DFT results

Task: estimate the r2SCAN+rVV10 result for PtGe6Se3Te4 (space group R3m).
Answer: calculated electronic band gap 0.00 eV

Task: estimate the HSE06 result for wurtzite CdTe (shear strain of +1.2% between the [11-20] and [1-100] directions).
Answer: calculated electronic band gap 1.52 eV
Experimentally, CdTe (P63mc) has a band gap of 1.47 eV (film, UV-Vis absorption).

Task: estimate the optB86b-vdW result for TiGeSe (space group P4/nmm) (uniaxial [100] strain of +1%, laterally clamped).
Answer: calculated electronic band gap 0.00 eV

Task: estimate the LDA result for FePd3B4 (space group Pmm2) (spins 120° spiral).
Answer: calculated electronic band gap 0.00 eV